Simulation summary

compound, space group, case, functional, remark, result, observed
CoIr3, Pm-3m, -, r²SCAN, doubtful: it includes the strain energy of another functional's geometry, formation energy from the elements 0.12 eV atom⁻¹, -
Al1 B2 N4 Sc1, Pm, -, GGA-PBEsol, -, Al–neighbour distance averaged over the 4 closest atoms 1.919 Å; Sc–neighbour distance averaged over the 4 closest atoms 2.040 Å, -
LiI, Fm-3m, "(110) surface, 8.4 Å film", HSE06@PBE, -, CBM depth below vacuum 1.84 eV, LiI (Fm-3m): electron affinity 1.4 eV
C3 Ge2 Si5, C2, "(100) face, 3.8 Å film", PET-OMAD-S (machine-learned potential), -, surface formation energy 1.55 J/m^2, -
Al1 Ga1 O6 Sc2, R3, -, GGA-PBE, -, formation energy from the elements -2.91 eV atom⁻¹, -
Bi1 Na1 Se2, R3m, "(11-20) face, 9.8 Å film", HSE06@PBE, -, IP 5.68 eV, -
Mo1 O9 W2, Cmmm, -, r²SCAN, doubtful: the cell and its end members may not have kept one structure, mixing energy relative to WO3 and MoO3 in the P6/mmm structure 0.946 meV/atom, -
orthorhombic palladium monosilicide, -, "(100) face, 8.3 Å film", revPBE, -, total DOS at the Fermi energy 0.320 states/eV per atom, -
Mo1 Si6 W2, C222, -, GGA-PBE, doubtful: it includes the strain energy of another functional's geometry, formation energy from the elements -0.32 eV atom⁻¹, -
Al3 As3 In3 P2 Sb1, P31m, -, GGA-PBEsol, -, hole eff. mass (directional harmonic avg.) 0.160 m0; G_H 31.40 GPa; modulus of elasticity (Hill average) 81.01 GPa; frequency of the highest optical mode at Γ in the computed cell 393.2 1/cm; mixing energy relative to InAlPAs and InAlSbAs in the P3m1 structure -9.097 meV/atom; Poisson's ratio (Hill) 0.290, -
monoclinic InGaO3, C2/m, "(100) face, 6.4 Å film", GGA-PBEsol, -, theoretical E_g 1.95 eV, "bulk InGaO3 (β-Ga2O3 type, C2/m): band gap 3.3 eV (approximate)"
HfSiO4, F-43m, "Ga substituting for Si, 1 in 4", GGA-PBEsol, -, theoretical widest gap in the density of states around E_F 4.695 eV; theoretical E_gap (HOMO-LUMO) 0.000 eV, undoped HfSiO4 (amorphous): band gap 6.0 eV
Na1 S1 Sb1 Se1, R3m, "(11-20) face, 6.1 Å film", GGA-PBE, -, surface formation energy 0.40 J/m^2, -
BaPbTiSnO6, Pm, -, HSE06, -, theoretical E_g 3.53 eV, -
Be1 Li1 P1, P4/nmm, -, HSE06@PBE, -, theoretical E_g 1.85 eV, -
Cd1 Mo1 O6 Te1, P-42_1m, -, PET-MAD-S 1.6+D3(BJ) (machine-learned potential), -, cell volume per atom 13.8 A^3/atom, "volume 14.07 Å³/atom (293 K, diffraction)"